DFT results

Cs2SnBrI5 (I4mm); HSE; computed maximum bandgap in the neighbourhood of the Fermi energy: 2.180 eV; computed energy separation between the highest filled and lowest empty states: 0.843 eV; vs experiment: Cs2SnBrI5 (alloy, Fm-3m): optical gap = 1.38 eV (film, UV-vis-NIR absorption edge)
β-InSe, atomically thin sheet, layer count 3; HSE06@PBE; E_vac − E_VBM: 5.9 eV